1. Cu3Pt4Cr (space group C2/m): DFT (PBEsol) density of states within about 0.4 eV of the Fermi energy 0.755 states/eV per atom, maximum spin magnetic moment on a single atom 2.407 Bohr magnetons
2. Ba2BiTaO6 (space group R-3), Rh substituting for Ta, 1 in 4: vdW-DF-C09 cell spin magnetic moment 1.997 Bohr magnetons, maximum spin magnetic moment on a single atom 1.000 Bohr magnetons
3. Sn3Mg (space group I4/mmm), V_Mg^×, 32-atom cell: r2SCAN+SOC density of states within about 0.4 eV of the Fermi energy 0.490 states/eV per atom
4. AgGaO2 (space group Pna21), (100) surface, 5.5 Å film: DFT (r2SCAN) EA 4.90 eV
5. Sn2Ti (space group Fddd), V_Sn^× (4-fold site), 36-atom cell: DFT (LDA) density of states within about 0.4 eV of the Fermi energy 0.820 states/eV per atom
6. AgPt2Te3 (space group P-3m1): DFT (PBEsol) density of states within about 0.4 eV of the Fermi energy 0.348 states/eV per atom
7. Ta2CSb2 (space group R-3m): rVV10 volume 20.3 Å³/atom
8. Cu3Au-type InNi3, Ge_In, 25% Ge: DFT (r2SCAN) lattice constant a 3.663 Å, average distance from the dopant site to its 12 nearest neighbors 2.529 Å, volumetric strain based on volume per atom -3.259 %
9. AuMgBa (100) (space group P4/nmm), 13.4 Å film: r2SCAN+SOC (remark: doubtful) density of states within about 0.2 eV of the Fermi energy 0.753 states/eV per atom
10. ZnTa8, (110) thin film, about 14 Å thick, with Ti for the outermost Ta: hybrid DFT (HSE06) (remark: doubtful) WF 3.85 eV
11. La8Sb5Te (space group I-4), V_La^× (site 1 of 2), 28-atom cell: r2SCAN+D3(BJ) density of states within about 0.4 eV of the Fermi energy 0.860 states/eV per atom
12. Al2Zn4Ca (space group I4/mmm), V_Zn^×, 28-atom cell: DFT (r2SCAN) density of states within about 0.4 eV of the Fermi energy 0.325 states/eV per atom
13. Ni3PdFe2Mn2 (space group P4/mmm): DFT (r2SCAN) density of states within about 0.2 eV of the Fermi energy 0.607 states/eV per atom, spin polarisation near the Fermi level -58.90 %, maximum spin magnetic moment on a single atom 3.735 Bohr magnetons
14. PtIn2 (space group Fm-3m), Ru substituting for In, 1 in 16: DFT (r2SCAN) (remark: doubtful) substitutional energy 2.04 eV
15. Sn2MnTe4 (space group C2/m): DFT (PBEsol) shortest interatomic distance d_min 2.711 Å
16. rhombohedral barium bismuthate (space group R-3), Pd_Bi (site 2 of 2), 1 in 8: DFT (r2SCAN) substitutional energy 1.68 eV
17. CoAg2ScF7 (space group Imma), O_F (next to 1 Sc), 1 in 28: hybrid DFT (HSE06) (remark: not the ground state; doubtful) calculated electronic gap between occupied and empty levels 0.077 eV
18. L12 Pd3Fe, vanadium-on-Fe substitution, 1 in 8: SevenNet-0 (machine-learned potential) substitutional energy -0.75 eV
19. scandium antimonide (11-20) (space group P63/mmc), 4.1 Å film: hybrid DFT (HSE06) calculated band gap 1.40 eV
20. Al3Cu2 (space group P-3m1), Ni_Cu, 1 in 12: DFT (PBEsol) density of states within about 0.4 eV of the Fermi energy 0.262 states/eV per atom
21. Ta2RuAl3 (space group P63/mmc): optB88-vdW (remark: doubtful: it includes the strain energy of another functional's geometry) E_form -0.38 eV atom⁻¹
22. Cs3TeO4F (space group P-43m), Cl substituting for O, 1 in 16: DFT (r2SCAN) cell spin magnetic moment 1 Bohr magnetons, maximum spin magnetic moment on a single atom 0.232 Bohr magnetons
23. Ti6C5F (space group C2/m): DFT (r2SCAN) density of states within about 0.4 eV of the Fermi energy 0.311 states/eV per atom
24. Pt2Co (110) (space group I4/mmm), 3.8 Å film: LDA+SOC density of states within about 0.2 eV of the Fermi energy 1.688 states/eV per atom, maximum spin magnetic moment on a single atom 1.929 Bohr magnetons, largest orbital moment magnitude on any atom 0.107 Bohr magnetons
25. Co3Fe2, (0001) thin film, about 10 Å thick ({111} on the underlying cubic axes), with Ru for the outermost Fe: DFT (PBEsol) density of states within about 0.2 eV of the Fermi energy 1.373 states/eV per atom, spin polarisation near the Fermi level -21.99 %, maximum spin magnetic moment on a single atom 1.559 Bohr magnetons
26. chromium metal (space group Pm-3n), Ti_Cr (14-fold site), 1 in 32: hybrid DFT (HSE06) substitutional energy 0.34 eV
27. GaZn2Ti3 (space group C2/m), Si_Ga, 1 in 6: DFT (r2SCAN) lattice constant a 3.992 Å, lattice constant b 11.97 Å, unit cell dimension c 3.817 Å, average distance from the dopant site to its 12 nearest neighbors 2.771 Å, volumetric strain based on volume per atom -0.445 %
28. SnZrS3Se (space group C2/m), S_Sn^× (next to 6 S), 24-atom cell: hybrid DFT (HSE06) calculated max. energy gap near E_F 0.812 eV, calculated electronic gap between occupied and empty levels 0.812 eV
29. kotulskite (palladium monotelluride) (space group P63/mmc): DFT (PBEsol) volume 21.0 Å³/atom; vs experiment: volume 21.17 Å³/atom (diffraction)
30. Zn7Hf6 (10-11) (space group R-3m), 13.3 Å film: DFT (r2SCAN) density of states within about 0.2 eV of the Fermi energy 0.919 states/eV per atom
31. BiYO4 (001) (space group P2/c), 8.2 Å film: DFT (r2SCAN) mean distance to the closest neighbouring atom 2.062 Å, extent of the slab's atomic coordinates along the surface normal 7.543 Å, shortest interatomic distance d_min 2.003 Å
32. Hf6CN2 (space group P-31m), V_N^×, 27-atom cell, from the pure elements: PET-OMAD-S (machine-learned potential) ΔE_f 4.53 eV